Calculated properties

According to PET-MAD-S 1.6 (machine-learned potential), rhombohedral perovskite lanthanum aluminium oxide has a volume of 10.8 Å³ per atom. Measurements on it find a volume of 11.05 Å³/atom (diffraction). At the DFT (PBE) level, rhombohedral NaLiClI in R3m, #160 (P = 2 GPa) shows a volume of 23.5 Å³ per atom. According to DFT (PBE), rhombohedral In (indium metal) in R$\bar{3}$m, #166 has a volume of 27.5 Å³ per atom. Experiment gives In (I4/mmm) a volume of 26.14 Å³/atom (diffraction). According to DFT (PBE), tetragonal HfSnO$_4$ in I4$_1$/amd, #141 has a volume of 13.2 Å³ per atom.